Computed values

| compound | symmetry | system | method | result | lab value |
|---|---|---|---|---|---|
| rhombohedral MgSb₂Sn | R3m | - | WC | density of states within about 0.4 eV of the Fermi level 0.223 states/eV per atom | - |
| beta-Cu2HgI4 | I-42m | - | LDA | computed smallest direct gap 0.760 eV | Cu2HgI4 (I-42m): band gap 1.96 eV (film, optical measurement) |
| Rb2CaH4 | - | (001) film, about 15 Å thick, with Cl for the outermost H | GGA-PBEsol | ionization energy 5.12 eV | - |
| orthorhombic InN₃ScY (010) | Imm2 | 4.7 Å slab | GGA-PBE | mean distance to the nearest neighbour 2.256 Å; distance between the film's outermost nuclei 2.606 Å; shortest distance between two atoms 2.153 Å | - |